We ran DFT-r2SCAN on LiV8O14 [Pm] (remark: the magnetic order is undecided) and found that its maximum local magnetic moment is 1.02 μB, its saturation magnetic polarisation Js is 0.10 T and its absolute value of the spin polarization at EF is 74 %. When Ag2CdGeS4 [I-4] is calculated with HSE06 with spin-orbit coupling where it matters, averaged at 300 K, over all directions, the ⟨mh*⟩ (HSE06) is 1.26 m_0. We ran DFT-r2SCAN on the (0 0 1) facet of nickel zirconium nitride NiZr2N2 [I4/mmm] (non-spin-polarized) and found that its specific surface energy is 1.49 J m-2. When intermetallic Sc5Pd3 [P4/mmm] is calculated with DFT-r2SCAN, the bulk modulus K is 92 GPa. When a neutral Vac_Al center in calcite-type AlBO3 is calculated with DFT-r2SCAN, the change in total cell magnetization due to one vacancy is 3 μB. We ran DFT-r2SCAN on PrAsTe [Pnma] and found that its mass density is 6.79 g/cm^3 and its energy relative to competing phases is -57 meV atom⁻¹. When the nickel tin phosphide Ni21Sn2P6 [Fm-3m] is calculated with DFT-r2SCAN, the shear modulus is 62 GPa and the E-modulus is 168 GPa. We ran DFT-HSE06 on PbTe5O11 [C2/c] and found that its calculated energy gap is 4.45 eV. When the (110) surface of CePt3B [P4mm] is calculated with DFT-r2SCAN, the specific surface energy is 1.51 J m-2. When intermetallic Zr5Bi [C2/m] is calculated with DFT-r2SCAN, the mass density is 7.87 g/cm^3, the energy of cohesion is 5.24 eV per atom and the D(EF) is 1.244 per eV per atom. We ran r²SCAN+rVV10 on the (100) surface of MgZn2Te2S [Imm2] and found that its IP is 5.76 eV. When the (001) surface of Ti3O5 [C2/m] (slab: large) is calculated with learned potential, on a structure that it relaxed and DFT didn't, the E_ads(H) from an ML potential on its own relaxed geometry without DFT relaxation is 0.286 eV. We ran DFT-r2SCAN on Zr2FeGe2 [C2/m] and found that its total magnetic moment per atom is 0.00 μ_B/atom. We ran DFT-r2SCAN on Pt3PbP [P4/nmm] and found that its total magnetic moment per atom is 0.00 μ_B/atom. We ran DFT-r2SCAN on the lithium niobium oxide LiNb7O12 [P21/c] and found that its mass density is 5.58 g/cm^3, its energy relative to competing phases is 63 meV atom⁻¹ and its energy of cohesion is 6.62 eV per atom. When intermetallic Co4Ni3 [I4/mmm] is calculated with DFT-r2SCAN, the ΔEf is 0.00 eV per atom. We ran the study of a defect (r²SCAN, against HSE06's band edges) on a Nb_Ge center in stannite Cu2ZnGeS4 [I-42m] and found that its defect formation energy (DFE) with EF at the center of the band gap, under defect-favoring growth conditions is 1.45 eV. We ran DFT-r2SCAN on the barium nickel zirconium fluoride Ba2NiZr3F20 [P1] and found that its cell volume per atom is 15.4 A^3/atom. We ran G0W0 with the Bethe-Salpeter equation (from r²SCAN) on olivine-type LiInSiO4 and found that its calculated G0W0+BSE optical gap is 5.64 eV, its energy of the lowest-lying direct excitonic state at the G₀W₀+BSE level is 5.70 eV and its calculated binding energy of the exciton associated with the optical gap is 0.53 eV. We ran DFT-r2SCAN on a He_i center in tantalum aluminum carbide Ta2Al4C5 [R-3m] and found that its change in total magnetization of the cell upon insertion of one He atom is 0.00 μB. When the strontium cobalt oxide Sr7Co6O19 [P2/c] is calculated with DFT-r2SCAN (remark: the magnetic order is undecided), the total magnetic moment per atom is 0.19 μ_B/atom. When a Ba2SiTe4(1 0 -1) slab [P21/m] is calculated with DFT-r2SCAN, the Ead (intact H2, r2SCAN) is -0.07 eV. When SrIr2Ge2 [I4/mmm] is calculated with DFT-PBEsol, the mass density is 11.03 g/cm^3, the energy relative to competing phases is -90 meV atom⁻¹ and the D(EF) is 0.27 per eV per atom. We ran DFT-r2SCAN on LaPd6Sn4 [P-6m2] and found that its total magnetic moment per atom is 0.00 μ_B/atom. We ran DFT-r2SCAN on an intermetallic Co2InSn(2 1 0) slab [Fm-3m] and found that its work function is 4.34 eV. When orthorhombic CsCu5S3 is calculated with DD-r²SCANH with spin-orbit coupling, the calculated energy gap is 1.30 eV. In the lab, it shows a band gap of 1.41 eV (UV-vis diffuse reflectance). When the zinc beryllium selenide Zn3BeSe4 [I-42m] is calculated with r²SCAN with spin-orbit coupling, the energy separation between the valence-band maximum and the split-off band in r2SCAN is 0.384 eV, the r2SCAN spin splitting at the valence band maximum is 0.000 meV, the linear spin-splitting coefficient at the valence band maximum (r2SCAN) is 0.00 eV Å, the Rashba contribution to the spin texture at the valence band edge (r2SCAN) is 0.00 % and the CB-edge spin splitting Δc from r2SCAN is 0.000 meV. When intermetallic YFe2 [P63/mmc] is calculated with DFT-r2SCAN, the ΔEf is 0.05 eV per atom. We ran r²SCAN+U on the calcium manganese fluoride Ca4MnF10 [I4/m] and found that its mass density is 3.44 g/cm^3 and its energy relative to competing phases is 13 meV atom⁻¹. We ran r²SCAN+U+rVV10 on the gadolinium nickel oxide Gd2NiO4 [I4/mmm] and found that its total magnetic moment per atom is 0.00 μ_B/atom. We ran DFT-r2SCAN on the bismuth manganese indium oxide Bi12MnIn3O28 [P1] and found that its ΔEf is -1.30 eV per atom. When intermetallic Ce2Zn [I4/mmm] is calculated with DFT-r2SCAN, the maximum local magnetic moment is 1.14 μB, the saturation magnetic polarisation Js is 0.40 T, the absolute value of the spin polarization at EF is 52 % and the energy by which FM order is favored over the best competing order is 7 meV per magnetic atom.